Calculated properties

We ran r2SCAN on BiNbO4 (space group Pnna) and found that its cell volume per atom is 14.0 Å³ per atom. In the lab, it shows a volume of 13.83 Å³/atom (diffraction).
When CsAg2PS4 (space group I222) is calculated with r²SCAN+rVV10, the ρ is 4.19 g/cc and the atomization energy per atom is 3.45 eV per atom.